Computed values

compound	space group	case	method	mean atomic volume [Å³/atom]	expt.
Ge1 Ru2 Si1 Sr1	I4mm	-	vdW-DF2	21	-
Al2 As1 Ga2 N3	P3m1	under biaxial strain of +1% in the (0001) plane	r²SCAN	13	-
MgPb2S2Se	I4/mmm	at 8 GPa	PET-OMAD-S (machine-learned potential)	21	-
Cd1 Pd2 Zn6	P-62m	-	PBEsol	15	-
Au3 In1	P4/mmm	-	LDA	18	Au3 In1 (Pmmn): volume 17.98 Å³/atom (diffraction)
ordered Hf0.5Ti1.5CN	Pmmm	-	PET-MAD-S 1.6 (machine-learned potential)	10	-
N1 Ti4	Pm-3m	-	SCAN	14	-
ordered GaTe0.5S0.5	P6_3mc	-	PBEsol+D3(BJ)	25	-
Ca1 O5 Ti2	C2	-	r2SCAN+rVV10	12	-
K1 La1 Te2	R3m	-	PET-MAD-S 1.6 (machine-learned potential)	40	K1 La1 Te2 (R-3m): volume 38.36 Å³/atom (diffraction)
dolomite (CaMgC2O6)	-	-	HISS	11	volume 10.67 Å³/atom (297 K, diffraction)
Ruddlesden-Popper strontium orthotitanate	-	-	PET-OMat-S (machine-learned potential)	14	volume 13.58 Å³/atom (diffraction)
Ag1 Ta1 Zn1	P4/nmm	-	PBEsol	16	-
Y2CdCu3	P4mm	-	r²SCAN	19	-
NaCl-type cadmium sulfide	-	-	r²SCAN	20	CdS (F-43m): volume 24.81 Å³/atom (diffraction)
ordered In0.25Al0.75Sb0.25As0.75	P3m1	-	LDA	25	-